Simulation summary

Compound; Space group; System; Method; Remark; E_vac − E_VBM [eV]; measured
monoclinic scandium telluride Sc2Te3; P21/m; (010) surface, 4.1 Å film; DFT (PBEsol); -; 5.6; -
low-temperature orthorhombic NaCN; Pmmn; (001) surface, 19.4 Å film; HISS; -; 8.8; -
monoclinic thallium bismuth selenide Tl5BiSe4; C2/m; (010) surface, 4.3 Å film; DFT (r2SCAN); -; 4.4; -
rhombohedral B4PAsSb2; R3m; (11-20) surface, 8.7 Å film; DFT-LDA; -; 5.1; -
PdCl2; -; neutral Pd-on-Cl antisite in a sheet, 36-atom cell; DFT (PBEsol); doubtful; 6.0; -
PbBi2Po4; R-3m; sheet, 1 layer; r2SCAN+rVV10; -; 5.1; -
tetragonal Al2TeSe4; I4/m; (101) surface, 9.7 Å film; MGGAC; -; 6.4; -
Mo2S2SeTe; -; P-for-Se substitution in a sheet, 1 in 6; HISS; doubtful; 5.6; -
monoclinic CsCu2Cl2I; P21/m; (100) surface, 21.2 Å film; DFT (PBEsol); -; 4.5; -
ScGaN2; R-3m; (10-10) surface, 4.5 Å film; DFT (PBEsol); -; 3.1; -
tetragonal PbB2Se4; I422; (100) surface, 7.4 Å film; TASK; -; 5.8; -
hexagonal copper zinc arsenide CuZnAs; P63mc; (11-20) surface, 8.2 Å film; r2SCAN+SOC; -; 4.7; -
NpO2; Fm-3m; (110) surface, 7.5 Å film; hybrid DFT (HSE06); -; 4.1; -
RhTeBr; -; free-standing 2D crystal; HISS; -; 6.5; -
orthorhombic beryllium zinc telluride BeZnTe2; Pna21; (010) surface, 12.4 Å film; HLE17; -; 6.7; -
monoclinic tin oxide Sn3O4; P21/c; free-standing 2D crystal, 2 layers; HSEsol; -; 5.6; -
tetragonal Pb5S3Se2; I4/mmm; (110) surface, 12.0 Å film; DFT (PBEsol); -; 4.4; -
rubidium nickel sulfide Rb2NiS2; -; (010) thin film, about 11 Å thick (on the ordered crystal's own axes), with Se for the outermost S; DFT (r2SCAN); -; 3.7; -
monoclinic Al6P5Sb; C2; (100) surface, 11.8 Å film; PBEsol+D3(BJ); -; 5.3; -
CrClBr2; C2/m; sheet, 2 layers; LAK; -; 7.2; -
monoclinic copper hafnium sulfide Cu2HfS3; P21/m; (010) surface, 7.3 Å film; DFT (PBEsol); -; 5.2; -
3R-Lu2CCl2; -; free-standing 2D crystal, 1 layer; TM; -; 5.7; -
AcHO2; P21/m; (100) surface, 13.0 Å film; r2SCAN+D3(BJ)-ATM; -; 4.6; -
tetragonal KGaPo2; I4/mcm; (101) surface, 11.0 Å film; hybrid DFT (HSE06); -; 4.9; -
tetragonal cesium gold carbide CsAuC2; P4/mmm; (110) surface, 13.4 Å film; HSEsol; -; 5.2; -
InNiO3; R3c; (11-20) surface, 5.2 Å film; r2SCAN+rVV10; -; 6.5; -
monoclinic In4S3Se3; C2; (100) surface, 14.7 Å film; HSEsol; -; 6.4; -
orthorhombic strontium tin oxide SrSnO3; Cmcm; (110) surface, 6.1 Å film; hybrid DFT (HSE06); -; 6.4; SrSnO3 (Pnma): ionisation energy = 7.923 eV (film, 11 nm, in situ UPS)
TiS2I2; -; Sb-for-S substitution (site 1 of 2) in a sheet, 1 in 12; DFT (PBEsol); doubtful; 5.1; -
rhombohedral potassium zinc antimonide K4ZnSb2; R-3m; (10-10) surface, 5.1 Å film; DFT (r2SCAN); -; 1.9; -
monoclinic Rb2CdSbH; P21/m; (010) surface, 7.1 Å film; DFT (r2SCAN); -; 2.9; -
rhombohedral HoOF; -; (10-11) surface, 6.4 Å film; hybrid DFT (HSE06); -; 8.2; -